{"compound": "Sb4SSe3Te2", "space_group": "P1, no. 1", "system": "S_Se^{0} (site 1 of 3), calculated in a cell of 30 atoms", "method": "PBE0@PBE", "calculated maximum bandgap in the neighbourhood of the Fermi energy [eV]": 1.195, "calculated occupied-unoccupied gap [eV]": 1.195}
{"compound": "(0 0 1)-oriented W2Mo surface", "space_group": "I4/mmm, no. 139", "system": "slab thickness = 18.9 Å", "method": "PBE", "work function [eV]": 3.39}
{"compound": "(1 1 0)-oriented B3 aluminum monophosphide surface", "system": "slab thickness = 11.7 Å", "method": "TPSS", "conduction band minimum below the vacuum level [eV]": 4.42}
{"compound": "alpha-MnS", "space_group": "Fm-3m", "method": "PBE", "remark": "not the ground state", "mean atomic volume [A^3/atom]": 16.7, "measured": "volume 17.82 Å³/atom (diffraction)"}
{"compound": "Ge2ZrTiO8", "space_group": "C222", "method": "PBE", "mean atomic volume [A^3/atom]": 12.2}
{"compound": "HfTi3O8", "space_group": "Immm, no. 71", "system": "vanadium on the titanium site (site 1 of 2), on 1 of 9 sublattice sites", "method": "r²SCAN+D3(BJ)-ATM", "net spin magnetic moment per cell [Bohr magnetons]": 1, "maximum site-projected spin moment [Bohr magnetons]": 0.789}
{"compound": "Hf2Zr2P4I3Cl", "system": "atomically thin sheet", "method": "PBEsol", "remark": "doubtful", "conduction band minimum below the vacuum level [eV]": 4.39}
{"compound": "K4CdP2", "space_group": "R-3m, no. 166", "system": "V_K^{0} (10-fold site), calculated in a cell of 28 atoms", "method": "r²SCAN+rVV10", "net spin magnetic moment per cell [Bohr magnetons]": 0.999, "maximum site-projected spin moment [Bohr magnetons]": 0.072}
{"compound": "AlBPN", "space_group": "I2_12_12_1, no. 24", "method": "PBEsol", "average distance from P to its 4 nearest neighbors [Å]": 2.201}
{"compound": "(1 0 0)-oriented rutile vanadium(IV) oxide surface", "space_group": "P4_2/mnm, no. 136", "system": "slab thickness = 4.5 Å", "method": "PBEsol", "DOS near E_F (about ±0.2 eV) [states/eV per atom]": 0.393, "spin polarisation in the vicinity of the Fermi level [%]": 97.95, "maximum site-projected spin moment [Bohr magnetons]": 1.001}
{"compound": "Al3PAsSb", "space_group": "P3m1", "method": "PBEsol", "bulk modulus [GPa]": 68}
{"compound": "(10-10)-oriented dhcp palladium surface", "system": "slab thickness = 9.5 Å", "method": "RPBE", "calculated band gap [eV]": 0.00, "measured": "bulk Pd (Fm-3m): band gap 0 eV (a metal, no gap)"}
{"compound": "AuCuSn2", "space_group": "P3m1, no. 156", "system": "Zn_Cu (site 3 of 3), on 1 of 9 sublattice sites", "method": "PBEsol", "cell parameter a [Å]": 4.247, "c [Å]": 15.75, "average distance from the dopant site to its 8 nearest neighbors [Å]": 2.734, "lattice volume change on a per-atom basis [%]": 0.767}
{"compound": "W2TiMoSe8", "space_group": "Pmm2, no. 25", "method": "PBE+D3(BJ)", "DOS near E_F (about ±0.4 eV) [states/eV per atom]": 0.318, "excess enthalpy over a mechanical mixture of Pmma WMoSe4 and Pmma WTiSe4 [meV per atom]": 1.582}
{"compound": "Mo2SSe3", "space_group": "Pmn2_1, no. 31", "method": "r²SCAN+D3(BJ)", "cell parameter a [Å]": 3.268, "unit-cell edge length b [Å]": 5.657, "c [Å]": 12.87, "density ρ [g cm⁻³]": 6.436, "mean NN distance [Å]": 2.463, "average layer spacing d_avg [Å]": 6.433}
{"compound": "(11-20)-oriented TiSiC2 surface", "space_group": "P3m1, no. 156", "system": "slab thickness = 8.1 Å", "method": "PBE", "mean NN distance [Å]": 1.885, "distance between the top and bottom atomic planes of the slab [Å]": 6.796, "closest atom–atom distance [Å]": 1.795}
{"compound": "(0 1 0)-oriented Nb2AsP surface", "space_group": "Imm2, no. 44", "system": "slab thickness = 5.1 Å", "method": "r2SCAN", "remark": "doubtful: it includes the strain energy of another functional's geometry", "γ_surf [J/m²]": 2.67}
{"compound": "GaAl7", "space_group": "Cmmm, no. 65", "system": "Ga_Al^{0} (next to 12 Al), calculated in a cell of 32 atoms", "method": "PBEsol", "DOS near E_F (about ±0.4 eV) [states/eV per atom]": 0.389}
{"compound": "MgO", "space_group": "Fm-3m", "system": "P substituting for O, 1 in 16", "method": "optB88-vdW", "calculated maximum bandgap in the neighbourhood of the Fermi energy [eV]": 3.036, "calculated occupied-unoccupied gap [eV]": 0.000, "measured": "undoped MgO (cubic, Fm-3m): band gap 7.5 eV"}
{"compound": "SrPbPI", "space_group": "R3m, no. 160", "system": "atomically thin sheet, number of layers: 1", "method": "LDA", "calculated lowest direct bandgap [eV]": 1.105}
{"compound": "cubic argentous oxide", "system": "F_O, on 1 of 8 sublattice sites", "method": "PBE", "cell parameter a [Å]": 4.865, "average distance from the dopant site to its 4 nearest neighbors [Å]": 2.261, "lattice volume change on a per-atom basis [%]": 3.317}
{"compound": "SrLaI4", "system": "film, in (001) orientation,, thickness ~9 Å, Se replacing the outermost I atoms", "method": "revPBE+D3(BJ)", "DOS near E_F (about ±0.2 eV) [states/eV per atom]": 0.313}
{"compound": "SnSi7", "space_group": "P-43m, no. 215", "system": "Si_Sn^{0}, tin-rich, 64 atoms/cell", "method": "revTPSS", "remark": "doubtful: it includes the strain energy of another functional's geometry", "energy of formation [eV]": -0.72}
{"compound": "caesium hexachlorogermanate (Cs2GeCl6)", "space_group": "Fm-3m, no. 225", "system": "(1 1 1) surface, slab thickness = 22.8 Å", "method": "PBE", "ionization energy [eV]": 6.48}
{"compound": "Si6C5Ge", "space_group": "Pmm2, no. 25", "system": "B_C (site 3 of 3), 20% B-doped", "method": "LDA", "DOS near E_F (about ±0.4 eV) [states/eV per atom]": 0.062}
{"compound": "SnSi4CGe4", "space_group": "Cm, no. 8", "system": "V_Ge^{0} (site 4 of 4), 30-atom supercell, referenced to the pure elements", "method": "PBEsol", "energy of formation [eV]": 1.66}
{"compound": "Sn2SbS2I3", "space_group": "Cmc2_1, no. 36", "system": "atomically thin sheet, number of layers: 1", "method": "rev-vdW-DF2", "conduction band minimum below the vacuum level [eV]": 4.51}
{"compound": "RuPt4", "space_group": "I4/mmm", "method": "PET-MAD-S 1.6 (machine-learned potential)", "remark": "without LO-TO splitting", "highest-frequency Γ mode without LO–TO splitting [cm⁻¹]": 217}
{"compound": "(1 0 0)-oriented Sr2HfTiO6 surface", "space_group": "I4/m, no. 87", "system": "slab thickness = 8.5 Å", "method": "PBE", "ionization energy [eV]": 6.01}
{"compound": "HfTiGe2O8", "space_group": "Immm, no. 71", "method": "PBE+U", "directional harmonic mean hole mass ⟨1/m_h*⟩⁻¹ [m_e]": 1.797}
{"compound": "CdAl2SO3", "space_group": "R-3m, no. 166", "system": "Ag_Cd, on 1 of 4 sublattice sites", "method": "r2SCAN", "substitutional energy [eV]": 2.25}
{"compound": "SnGe2", "space_group": "P3m1, no. 156", "method": "PBEsol", "cell parameter a [Å]": 4.228, "c [Å]": 10.35}